With HSE06 hybrid DFT, we obtain for a Zn dopant on a Cu site (Zn_{Cu}) in Cs4Cu2SbBi (space group Amm2, orthorhombic) (doped with 25% zinc) (remark: doubtful: a hybrid seldom loses a moment, so this one has probably kept a false state from its start) a calculated widest gap near the Fermi level of 0.915 eV, a calculated gap between filled and empty levels of 0.000 eV, a net spin moment of the cell of 0.000 μB and a largest spin moment on one atom of 0.000 μB.
Calculations on P substituting for Si (site 1 of 5) in SnSi9 (space group Cm) (1 in 27) with HSE06 hybrid DFT yield a calculated widest gap near the Fermi level of 0.521 eV and a calculated gap between filled and empty levels of 0.000 eV.
With r2SCAN+D3(BJ), we obtain for 4H-tin(IV) sulfide a calculated widest gap near the Fermi level of 1.591 eV and a calculated gap between filled and empty levels of 1.591 eV. When it is measured, the band gap is 2.22 eV (4-layer polytype, optical absorption).
Calculations on Cu substituting for Cd (site 1 of 2) in MgCd3Te4 (space group Amm2) (1 in 12) with r2SCAN+D4 yield a calculated widest gap near the Fermi level of 1.416 eV and a calculated gap between filled and empty levels of 0.000 eV.
Calculations on an In dopant on an Al site (In_{Al}) in B3 aluminum arsenide (substitution level 1/16) with HSE06@PBE yield a calculated widest gap near the Fermi level of 2.085 eV and a calculated gap between filled and empty levels of 2.085 eV. When undoped AlAs (F-43m) is measured, the band gap is 2.16 eV.
Calculations on a Sb dopant on a Bi site (Sb_{Bi}) (site 2 of 2) in SrPdBi2O6 (space group R3, rhombohedral) (substitution level 1/8) with HSE06 hybrid DFT (remark: doubtful: the cells may differ in a second way, such as a distortion that only some of them made, so their differences needn't come from the stated change) yield a calculated widest gap near the Fermi level of 1.845 eV and a calculated gap between filled and empty levels of 1.845 eV.
Calculations on a Te dopant on an I site (Te_{I}) in Sr2H2BrI (space group P4mm, tetragonal) (substitution level 1/8) with DFT (PBEsol) yield a calculated widest gap near the Fermi level of 2.661 eV and a calculated gap between filled and empty levels of 0.283 eV.
With rev-vdW-DF2, we obtain for a Sn dopant on an Ag site (Sn_{Ag}) (site 1 of 2) in silver tetrathiophosphate (space group Pmn2_1, orthorhombic) (substitution level 1/12) a calculated widest gap near the Fermi level of 0.571 eV and a calculated gap between filled and empty levels of 0.000 eV. Experimentally, undoped Ag3PS4 (Pmn21) has a band gap of 2.43 eV (powder, diffuse reflectance).
With HSE06 hybrid DFT, we obtain for P substituting for O (4-fold site) in Ca2ZnO3 (space group Cmc21) (1 in 24) (remark: doubtful) a calculated widest gap near the Fermi level of 1.332 eV.
Calculations on Lu substituting for Sc in ScInTe3 (space group Cc) (1 in 6) with HSE06 hybrid DFT yield a calculated widest gap near the Fermi level of 1.176 eV and a calculated gap between filled and empty levels of 1.176 eV.
With RS-DDH+SOC, we obtain for MgCd3Zn4O8 (space group Pm, monoclinic) a calculated widest gap near the Fermi level of 2.274 eV and a calculated gap between filled and empty levels of 2.274 eV.
Calculations on Mg3CdZn4O8 (space group C2) with DFT (PBEsol) yield a calculated widest gap near the Fermi level of 1.458 eV and a calculated gap between filled and empty levels of 1.458 eV.
With N12-SX, we obtain for ScInAl6N8 (space group P3m1, trigonal) a calculated widest gap near the Fermi level of 2.711 eV and a calculated gap between filled and empty levels of 2.711 eV.
Calculations on a neutral native Cs interstitial (Cs_{i}) in Cs2NaMnH6 (space group P-3m1, trigonal) (supercell of 60 atoms) with HISS (remark: doubtful) yield a calculated widest gap near the Fermi level of 2.649 eV.
Calculations on neutral antisite Al on the Ga sublattice (Al_{Ga}) (site 2 of 5) in Ga7AlSb8 (space group Pmm2, orthorhombic) (supercell of 32 atoms) with HSE06 hybrid DFT yield a calculated widest gap near the Fermi level of 0.885 eV and a calculated gap between filled and empty levels of 0.885 eV.
With DFT (PBEsol), we obtain for Pb substituting for Si in akimotoite (MgSiO3) (space group R-3) (1 in 8) a calculated widest gap near the Fermi level of 3.307 eV and a calculated gap between filled and empty levels of 3.307 eV. When undoped MgSiO3 (enstatite, Pbca) is measured, the band gap is 8.8 eV (300 K, normal-incidence specular reflectance).
With PBEsol0, we obtain for Rb3KCu2P2 (space group Pm, monoclinic) a calculated widest gap near the Fermi level of 2.608 eV and a calculated gap between filled and empty levels of 2.608 eV.
Calculations on Cd substituting for Cu in delafossite LaCuO2 (space group R-3m) (25% Cd) with HSE12 (remark: doubtful: the cell may not be fully relaxed) yield a calculated widest gap near the Fermi level of 2.062 eV and a calculated gap between filled and empty levels of 0.534 eV.
With HSE06 hybrid DFT, we obtain for a Se dopant on a N site (Se_{N}) in RuCd2C6N6 (space group P-31m, trigonal) (substitution level 1/18) a calculated widest gap near the Fermi level of 1.961 eV, a calculated gap between filled and empty levels of 1.595 eV, a net spin moment of the cell of 1 μB and a largest spin moment on one atom of 0.442 μB.
With DFT-LDA, we obtain for an In dopant on a Pb site (In_{Pb}) in RbPb2Br5 (space group Fmmm, orthorhombic) (substitution level 1/8) a calculated widest gap near the Fermi level of 1.648 eV and a calculated gap between filled and empty levels of 0.084 eV. In the lab, undoped RbPb2Br5 (I4/mcm) shows an optical gap of 3.42 eV (polarized optical absorption edge).
With vdW-DF3-opt2, we obtain for potassium niobium oxide (space group Pm, monoclinic) a calculated widest gap near the Fermi level of 2.079 eV and a calculated gap between filled and empty levels of 2.079 eV.
With r2SCAN50, we obtain for a Zr dopant on an Al site (Zr_{Al}) in silver aluminium telluride (space group I-42d, tetragonal) (substitution level 1/10) a calculated widest gap near the Fermi level of 4.157 eV, a calculated gap between filled and empty levels of 4.157 eV, a net spin moment of the cell of 1 μB and a largest spin moment on one atom of 0.715 μB. In experiments on undoped AgAlTe2 (I-42d), the band gap is 2.27 eV (300 K, room-temperature measurement quoted from Tell et al.).
With HSE06 hybrid DFT, we obtain for Ge7S2Se2Te3 (space group Cm, monoclinic) a calculated widest gap near the Fermi level of 0.610 eV and a calculated gap between filled and empty levels of 0.610 eV.
With WC, we obtain for a Bi dopant on a Mg site (Bi_{Mg}) in Rb3MgH5 (space group I4/mcm, tetragonal) (substitution level 1/4) (remark: doubtful) a calculated widest gap near the Fermi level of 0.898 eV.
Calculations on a Co dopant on a Mo site (Co_{Mo}) in scheelite-type calcium molybdate (substitution level 1/4) with HSE06 hybrid DFT (remark: doubtful) yield a calculated widest gap near the Fermi level of 2.068 eV. Experiment gives undoped CaMoO4 (I41/a) a band gap of 4.76 eV (single crystal, optical absorption edge).
Calculations on a neutral missing F atom (v_{F}) in alpha-cristobalite beryllium fluoride (space group P4_12_12, tetragonal) (supercell of 48 atoms) with HSE06 hybrid DFT yield a calculated widest gap near the Fermi level of 6.040 eV, a calculated gap between filled and empty levels of 3.054 eV, a net spin moment of the cell of 1 μB and a largest spin moment on one atom of 0.063 μB.
With DFT-LDA, we obtain for a Lu dopant on a Zr site (Lu_{Zr}) in zirconium trisulfide (space group P2_1/m, monoclinic) (substitution level 1/8) a calculated widest gap near the Fermi level of 0.903 eV and a calculated gap between filled and empty levels of 0.000 eV. Experiment gives undoped ZrS3 (monoclinic, P21/m) an optical gap of 2.17 eV (single crystal, optical transmission).
Calculations on Rh substituting for Fe in LiLa2FeO6 (space group R-3) (1 in 4) with HSE06 hybrid DFT (remark: not the ground state; doubtful) yield a calculated widest gap near the Fermi level of 1.518 eV.
Calculations on O substituting for S (site 3 of 5) in NaPS3 (space group P21/m) (1 in 24) with HSE06 hybrid DFT yield a calculated widest gap near the Fermi level of 3.209 eV and a calculated gap between filled and empty levels of 3.209 eV.
With DFT (PBEsol), we obtain for a Cl dopant on an O site (Cl_{O}) (next to 1 Cd, 2 Mg and 1 Sn) in Mg3CdSn2O8 (space group Imm2, orthorhombic) (substitution level 1/16) a calculated widest gap near the Fermi level of 1.540 eV and a calculated gap between filled and empty levels of 0.000 eV.
With DD-r2SCANH, we obtain for BiIn3Se6 (space group P2_1/m, monoclinic) a calculated widest gap near the Fermi level of 1.859 eV and a calculated gap between filled and empty levels of 1.859 eV.
With r2SCAN50, we obtain for InCdGaF6 (space group P312) a calculated widest gap near the Fermi level of 6.329 eV and a calculated gap between filled and empty levels of 6.329 eV.